Simulation summary

## BaSrSiO3(CN2) (R3c)
PBE0 results
calculated minimum direct band gap: 5.53 eV
calculated E_g^SOC: 5.50 eV
calculated density: 3.64 g cm⁻³
energy relative to competing phases: 13 meV atom⁻¹

## SrFe2O4 (P21/c)
HSE results
calculated minimum direct band gap: 4.38 eV
calculated E_g^SOC: 4.32 eV

## CuInS2 (Pmc21)
HSE results
calculated minimum direct band gap: 1.19 eV
lab value: CuInS2 (chalcopyrite, I-42d): band gap 1.5 eV

## thallium hexachlorostannate (Fm-3m)
HSE results
calculated minimum direct band gap: 3.78 eV

## aluminum antimonate (P21/c)
HSE results
calculated minimum direct band gap: 3.81 eV

## Zn2SiO4 (Pc)
r²SCAN results
calculated minimum direct band gap: 3.29 eV
lab value: Zn2SiO4 (willemite, R-3): band gap 5.4 eV

## GaAlO3 (R-3)
HSE results
calculated minimum direct band gap: 6.22 eV
calculated density: 5.32 g cm⁻³
energy relative to competing phases: 19 meV atom⁻¹
lab value: GaAlO3 (alloy, R-3c): band gap 6.45 eV (film, XPS energy-loss onset)

## CsCl3 (R-3m)
HSE06+D3 results
calculated minimum direct band gap: 4.15 eV
calculated E_g^SOC: 4.01 eV
calculated density: 3.21 g cm⁻³
energy relative to competing phases: 10 meV atom⁻¹